{"compound": "orthorhombic Ca₂Ag", "space_group": "Pnma", "method": "r²SCAN", "volume per atom [Å3/atom]": 33.2}
{"compound": "monoclinic SbAsAg₂Se₄", "space_group": "P2/m", "method": "GGA-PBEsol", "volume per atom [Å3/atom]": 21.7}
{"compound": "cubic TaTi₃Ru₄", "space_group": "Im3̄m", "method": "r²SCAN", "volume per atom [Å3/atom]": 14.8}
{"compound": "tetragonal Ca₆ZnGa", "space_group": "I4/mmm", "method": "r²SCAN", "volume per atom [Å3/atom]": 33.3}
{"compound": "Zn4Hg4TeSSe6", "space_group": "Pm", "method": "Stillinger-Weber (force field)", "volume per atom [Å3/atom]": 25.6}
{"compound": "monoclinic ordered Ga₀.₅Al₁.₅NP", "space_group": "Cm", "method": "GGA-PBEsol", "volume per atom [Å3/atom]": 15.0}
{"compound": "cubic K₂SiF₆", "space_group": "Fm3̄m", "lab value": "volume = 14.47 Å³/atom (diffraction)", "method": "GGA-PBEsol", "volume per atom [Å3/atom]": 14.6}
{"compound": "triclinic ordered Ta₀.₅Nb₀.₅W₂", "space_group": "P1̄", "method": "LDA", "volume per atom [Å3/atom]": 15.9}
{"compound": "monoclinic Cs₂BaZn₂S₄", "space_group": "C2/m", "method": "PET-OMat-S (machine-learned potential)", "volume per atom [Å3/atom]": 31.3}
{"compound": "tetragonal ordered Mg₂.₅Cd₀.₅Y₄Ag", "space_group": "I4/mmm", "method": "r²SCAN", "volume per atom [Å3/atom]": 26.4}
{"compound": "Cs2CaI4", "space_group": "I4/mmm", "method": "WC", "volume per atom [Å3/atom]": 49.0}
{"compound": "LaOCl", "space_group": "P4/nmm", "lab value": "volume = 19.47 Å³/atom (293 K, diffraction)", "method": "r²SCAN", "volume per atom [Å3/atom]": 19.6}
{"compound": "rhombohedral HfZrVSe₆", "space_group": "R3", "method": "r²SCAN+D3(BJ)", "volume per atom [Å3/atom]": 23.4}
{"compound": "orthorhombic CdIrAl₂", "space_group": "Cmcm", "method": "SOGGA", "volume per atom [Å3/atom]": 16.9}
{"compound": "orthorhombic CoNiGe₂", "space_group": "Pmn2₁", "method": "GGA-PBEsol", "volume per atom [Å3/atom]": 12.9}
{"compound": "monoclinic Sr₂ZrSnO₆", "space_group": "P2₁/c", "method": "r²SCAN+D3(BJ)-ATM", "volume per atom [Å3/atom]": 13.5}
{"compound": "monoclinic Cs₂ZnSnTe₃Se", "space_group": "Cm", "method": "GGA-PBEsol", "volume per atom [Å3/atom]": 35.4}
{"compound": "rhombohedral SrNiCu₂Ga₄", "space_group": "R3̄m", "method": "GGA-PBEsol", "volume per atom [Å3/atom]": 16.8}
{"compound": "tetragonal WPtCu", "space_group": "P4/nmm", "method": "r²SCAN+rVV10", "volume per atom [Å3/atom]": 14.0}
{"compound": "tetragonal RhPt", "space_group": "I4₁/amd", "method": "r²SCAN+SOC", "volume per atom [Å3/atom]": 14.5}
{"compound": "fluorite-type CoSi2", "space_group": "Fm-3m", "lab value": "volume = 12.87 Å³/atom (diffraction)", "method": "r²SCAN+rVV10", "volume per atom [Å3/atom]": 12.4}
{"compound": "monoclinic La₂Bi₂O₄TeSe", "space_group": "Pm", "method": "SevenNet-0 (machine-learned potential)", "volume per atom [Å3/atom]": 22.2}
{"compound": "VSnO4", "space_group": "Cmmm", "method": "GGA-PBEsol", "volume per atom [Å3/atom]": 10.9}
{"compound": "tetragonal HfTa₅Mo₄", "space_group": "P4/mmm", "method": "GGA-PBEsol", "volume per atom [Å3/atom]": 16.9}